Calculated properties

Formula	Symmetry	System	Functional	Remark	Result	lab value
altaite (lead monotelluride)	-	-	HSEsol	-	electronic part of the relative permittivity (ε_el) 23.9	electronic permittivity = 33 (approximate value)
witherite (barium carbonate)	Pnma, No. 62	-	PET-MAD (a learned potential that was trained on r2SCAN), at its own relaxed structure and not DFT's	-	volume 15 Å^3/atom	volume = 15.22 Å³/atom (diffraction)
TlBiTe2	R-3m	-	rVV10	-	a-axis lattice constant 4.617 angstrom; c-axis length 23.778 angstrom	a = 4.526, c = 23.116 Å (CsCl2I type)
CsGeI3	R3m	-	optB88-vdW	-	volume 43 Å^3/atom	volume = 42.79 Å³/atom (293 K, diffraction)
Mg7Si4O14(OH)2	C2, No. 5	-	BEEF-vdW	-	shear modulus (isotropic average) 84.2 GPa; Young's modulus of a randomly oriented polycrystal 207 GPa; Poisson's ratio (polycrystalline average) 0.231	-
Ce3Ga3Ge2O10S3	P-62c, No. 190	-	DFT-PBEsol	-	enthalpy of formation -2.1 eV/atom	-
hercynite (ferrous aluminate)	-	-	PBE+U	in its own antiferromagnetic order	net magnetization 0.0 μB per atom	-
Zn3P2S8	P-4n2	-	BLYP	-	volume 24 Å^3/atom	volume = 21.31 Å³/atom (diffraction)
Mn4Nb2O9	P-3c1, No. 165	-	DFT-HSE06	-	calculated min. direct gap 3.64 eV	-
purple tungsten oxide	P2/m, No. 10	-	r2SCANh	-	enthalpy of formation -2.2 eV/atom	formation enthalpy = -13800 kJ/mol (monoclinic)
α-moly disilicide	I4/mmm, No. 139	-	BEEF-vdW	-	single-crystal elastic constant C33 501 GPa; single-crystal elastic constant C44 197 GPa; single-crystal elastic constant C66 194 GPa	C33 = 514.5 GPa, C44 = 204.2 GPa, C66 = 193.6 GPa
tetragonal TlS	I4/mcm	-	HSEsol	-	calculated min. direct gap 1.33 eV	TlS (α-NaFeO2 type, R-3m): optical gap = 1.0 eV (normal conditions, approximate, optical absorption)
erbium trichloride	C2/m, No. 12	-	BLYP	it relaxed far from the starting structure	volume 59 Å^3/atom	-
niobium iron antimonide	F-43m, No. 216	-	r2SCAN+D4	-	spin magnetic moment of Nb 0.00 μ_B; spin magnetic moment of Fe 0.00 μ_B	-
yttrium dialuminide	Fd-3m, No. 227	-	optB86b-vdW	-	a-axis lattice constant 7.840 angstrom	a = 7.863 Å (powder XRD)
Pb5S2I6	C2/m	on the r2SCAN+rVV10 structure	DD-RSH-CAM with spin-orbit coupling	-	calculated band-gap energy 2.3 eV	optical gap = 2.0 eV (approximate value, reflection spectra)
alabandite (manganous sulfide)	-	-	OFR2	-	a-axis lattice constant 5.086 angstrom	a = 5.224 Å (NaCl type)
ordered In0.5Al0.5P	I-42d, No. 122	-	optB88-vdW	-	volume 23 Å^3/atom	-
ilmenite nickel titanium trioxide	-	r2SCAN+U relaxed structure	r2SCAN0	-	calculated min. direct gap 5.58 eV	-
CsYHgSe3	Cmcm, No. 63	-	r2SCAN+D4	-	enthalpy of formation -1.5 eV/atom	-
chromium sesquioxide	R-3c, No. 167	-	r2SCAN+D4	the highest of several in any direction; with HSE06's ε∞	zone-centre longitudinal optic mode frequency 755 cm-1	-
CoGa3	P42/mnm	-	DFT-HSE06	-	enthalpy of formation -0.1 eV/atom	formation enthalpy = -118 kJ/mol (give or take 0.023, by high-temperature direct synthesis calorimetry)
Tl6SI4	P4/mnc, No. 128	-	vdW-DF-cx	-	volume 36 Å^3/atom	volume = 36.69 Å³/atom (293 K, diffraction)
zincblende boron monophosphide	F-43m, No. 216	-	HSEsol	-	a-axis lattice constant 4.507 angstrom	a = 4.538 Å (zinc blende, single crystal, 100 K, single-crystal XRD)